Calculations on lanthanum manganite (LaMnO$_3$) (C2/m) with PBEsol+DMFT (remark: not the ground state) yield a largest paramagnetic-state d-shell local moment at long times of 3.867 μB and a maximum equal-time d-shell moment of 3.964 μB.
Calculations on Ni$_2$WTiSi$_2$ (P2$_1$/m) (at 2.5 gigapascals) with PET-OMat-S (machine-learned potential) yield an atomic volume of 12.8 Å3/atom.
Calculations on Ba6Ni5O15 (R32) with BEEF-vdW yield an E$_f$ of -1.83 eV/atom.
Calculations on CuBS2 (I-42d) with DFT-HSE06 yield an a-axis lattice constant of 5.025 Å, a unit-cell edge length c of 8.948 Å, a crystal density of 4.071 g/cm3, an average nearest-neighbor distance ⟨d$_{NN}$⟩ of 2.025 Å, a shortest S–neighbor distance in the first coordination shell of 1.938 Å and a maximum first-shell S–neighbour separation r$_{max}$ of 1.938 Å. As measured, CuBS2 (I-42d) has a = 5.044, c = 8.947 Å (powder X-ray diffraction).